- triclinic AgMnSbO4F2 (P-1): r2SCAN+U+rVV10 (remark: the magnetic order is undecided) largest atomic moment 2.74 μB, magnetisation 0.34 T, size of the spin polarisation at Fermi level 79 %, lead of parallel spins over the best other order 0.0 meV per magnetic atom
- MgZrTe3 (Fddd): r2SCAN+rVV10 net magnetic moment 0.00 μB per atom
- orthorhombic CuInTe2 (Pna2_1): r2SCAN+rVV10 net magnetic moment 0.00 μB per atom
- monoclinic CoFe4F15 (P2_1/m): r2SCAN+U density 3.38 g/cm³
- rock-salt AgI: r2SCAN+rVV10 relative energy of the zinc-blende form 10 meV per atom
- triclinic AuScO (P-1): r2SCAN meta-GGA volume 14.9 Å³ per atom
- 1T-FeTe2, double counting: fixed, kelvin: 600: PBEsol+DMFT at 600 K with a fixed double counting magnetic ions' share of the states at the poorer edge of the gap by DMFT, taken as 0 if there is no gap or a wide band sets it 0.00 %
- triclinic SrSc2O2 (P1), spin polarization neglected: r2SCAN meta-GGA density 3.26 g/cm³, cohesive energy 5.58 eV/atom, states at Fermi level 0.504 per eV per atom
- tetragonal beta-Bi2O3: HSE06 hybrid DFT computed least direct gap 2.68 eV [expt.: band gap 2.58 eV (β, tetragonal)]
- monoclinic Ba2ZnO3 (C2/c): r2SCAN meta-GGA volume 17.4 Å³ per atom [expt.: volume 17.36 Å³/atom (diffraction)]
- orthorhombic Mg2ZrAu (Ama2): r2SCAN meta-GGA net magnetic moment 0.00 μB per atom
- SmScRu2Si2 (P4/nmm): r2SCAN meta-GGA (remark: 4f moments left out) net magnetic moment 0.00 μB per atom
- tetragonal Bi (I4/mcm): r2SCAN+rVV10 formation energy 0.12 eV per atom
- orthorhombic KSrRhNbO6 (Fdd2), j: 0.2, double counting: following, bands: pbesol, kelvin: 600: PBEsol+DMFT at 600 K with J = 0.2 eV, paramagnetic paramagnet's gap by DMFT 0.0 eV, mass enhancement by DMFT 1.56, electronic heat capacity coefficient γ by DMFT, per formula unit 25.7 mJ/(mol K²), paramagnet's largest lasting local moment along one axis by DMFT 0.44 μB, largest instantaneous local moment along one axis by DMFT 1.32 μB
- Fe2O3·5H2O (C2): r2SCAN+U+rVV10 largest atomic moment 3.67 μB, magnetisation 0.00 T, lead of parallel spins over the best other order -300 meV per magnetic atom
- rhombohedral K2Hg3Sn2 (R-3m), (0001) slab: r2SCAN+rVV10 surface energy 0.26 J/m²